MACE-MPA-0+D3(BJ) (machine-learned potential) run on Sr2GeO4 [P2_1/c], rubidium-for-strontium substitution (8-fold site), sublattice concentration 1/8 finished: substitution energy = 4.1 eV
MACE-MPA-0 (machine-learned potential) run on Cu5In [P-62m], (10-10) surface, d_slab = 7.9 Å finished: surface energy = 1.4 J/m²
vdW-DF3-opt2 run on ZrRu2Sn [Fm-3m], neutral ruthenium-on-tin antisite, 32-site supercell (remark: doubtful: the average over energy may be far from the value at the Fermi level itself, and can even change the other way) finished: density of states within about 0.4 eV of the Fermi level = 0.414 states/eV per atom
PET-MAD-S 1.6 (machine-learned potential) run on Cu8GaAl2 [P-1] finished: volume = 12 Å³ per atom
PET-MAD-S 1.6 (machine-learned potential) run on CaMg5Sc4 [P4/mmm], neutral scandium-on-magnesium antisite (site 1 of 3), 40-atom cell, μ_i = μ_i(pure element) finished: formation energy = 0.5 eV
optPBE-vdW run on SnGeSi4 [I-4m2], (100) surface, 8.0-Å-thick slab passivated with hydrogen (remark: doubtful: it includes the strain energy of another functional's geometry) finished: surface energy relative to the bulk and H2 molecules = 0.285 J/m²
HSE run on MgZn7S4Se4 [P3m1] finished: calculated widest gap near the Fermi level = 2.675 eV, calculated gap between filled and empty levels = 2.675 eV
r²SCAN run on Ag2CdGeS4 [I-42m], (100) surface, d_slab = 8.4 Å finished: mean distance to the nearest neighbour = 2.307 Å, distance between the film's outermost nuclei = 8.668 Å, shortest distance between two atoms = 2.175 Å
PET-MAD-S 1.6 (machine-learned potential) run on ordered InP0.5Sb0.5 [Ima2] finished: shear modulus (Hill average) = 23.15 GPa, Young's modulus (Hill average) = 60.43 GPa, Poisson's ratio (Hill average) = 0.305, Vickers hardness (empirical estimate) = 3.496 GPa, longitudinal speed of sound in a polycrystal = 3.955 km/s, transverse speed of sound in a polycrystal = 2.096 km/s
rVV10 run on TiTe2 [P63mc], As substituting for Te (site 1 of 2), 1 in 16 finished: density of states within about 0.4 eV of the Fermi level = 0.498 states/eV per atom
r²SCAN+SOC run on Ni6AgIn4Bi [Imm2], cobalt-for-nickel substitution (site 1 of 2), sublattice concentration 1/18 finished: density of states within about 0.4 eV of the Fermi level = 0.552 states/eV per atom
GGA-PBEsol run on Ge7Si2C3 [Cm], neutral C vacancy (site 3 of 3), 36-atom cell finished: density of states within about 0.4 eV of the Fermi level = 0.147 states/eV per atom
GGA-PBEsol run on InGa3Al2As6 [C2] finished: volume = 24 Å³ per atom
GGA-PBEsol run on ordered Mg0.25Cd0.75Se0.25Te0.75 [Cm] (remark: doubtful: it relaxed to a cell whose proportions differ from the given one's by over 8%) finished: volume = 32 Å³ per atom
r²SCAN run on Mg4La2PtCu [Amm2], (010) surface, d_slab = 8.7 Å (remark: doubtful) finished: density of states within about 0.2 eV of the Fermi level = 0.644 states/eV per atom
HSE run on Fe3Ge [Pm-3m], silver-for-germanium substitution, doped with 12.5% silver finished: density of states within about 0.4 eV of the Fermi level = 0.444 states/eV per atom, spin polarisation near the Fermi level = -45.55 %, net spin moment of the cell = 69 μB, largest spin moment on one atom = 3.078 μB
GGA-PBEsol run on ScRhSi3 [Cmmm], (100) surface, d_slab = 7.8 Å finished: surface energy = 1.6 J/m²
HSE run on Ti2IrGe2 [P4/mnc], neutral iridium vacancy, 40-atom cell, μ_i = μ_i(pure element) (remark: doubtful: it includes the strain energy of another functional's geometry) finished: formation energy = 2.5 eV
vdW-DF3-opt2 run on NaAlP2Se6 [C2] finished: electron effective mass = 0.28 electron masses
r²SCAN run on Ba2MgPd4Sb3 [P-4m2] finished: density of states within about 0.4 eV of the Fermi level = 0.426 states/eV per atom
r²SCAN run on Zr6BI12 [R-3] finished: lattice constant a = 14.84 Å, lattice constant c = 10.25 Å; vs measured: a = 14.534, c = 9.986 Å (diffraction)
SevenNet-l3i5 (machine-learned potential) run on Ti2FePt [P4/mmm], tantalum-for-titanium substitution, sublattice concentration 1/16 finished: substitution energy = 0.6 eV
r²SCAN run on Hf5S8 [R-3m], chlorine-for-sulfur substitution (3-fold site), sublattice concentration 1/16 finished: lattice constant a = 7.179 Å, lattice constant c = 17.72 Å, mean distance from the doped site to its 3 nearest neighbours = 2.660 Å, change in volume per atom = 0.209 %
r²SCAN+SOC run on TiSe2 [Fd-3m], (001) surface, 12.6 Å film (remark: doubtful: it includes the strain energy of another functional's geometry) finished: surface energy = 0.4 J/m²
rSCAN run on PtPdTe2Se2 [P2_1/c], (010) surface, d_slab = 16.3 Å finished: calculated band gap = 0.0 eV
HSE run on ordered Ga0.6Al0.4P0.2As0.8 [Cm], silicon-for-arsenic substitution (next to 1 Al and 3 Ga), sublattice concentration 1/12 finished: calculated widest gap near the Fermi level = 1.633 eV, calculated gap between filled and empty levels = 0.000 eV
HLE17 run on HfTi2Te6, neutral Hf vacancy in a sheet, 36-atom cell finished: calculated gap between filled and empty levels = 0.000 eV
r²SCAN run on Y6C2NTe3 [C2/m], (010) surface, 5.6 Å film finished: density of states within about 0.2 eV of the Fermi level = 0.514 states/eV per atom
r²SCAN run on TiW [R3], neutral interstitial hydrogen atom, 32-site supercell (remark: doubtful: the average over energy may be far from the value at the Fermi level itself, and can even change the other way) finished: density of states within about 0.4 eV of the Fermi level = 0.892 states/eV per atom
r²SCAN run on ordered PbS0.25Se0.5Te0.25 [P4/mmm], (110) surface, d_slab = 6.2 Å finished: electron affinity = 3.0 eV
HSE run on WPd3, thin (100)-oriented layer, ~9 Å thick ({0001} of the parent hexagonal lattice), outermost Pd replaced by Ni finished: calculated band gap = 0.0 eV
HSE run on Ta3Mo5 [Im-3m] finished: density of states within about 0.4 eV of the Fermi level = 0.466 states/eV per atom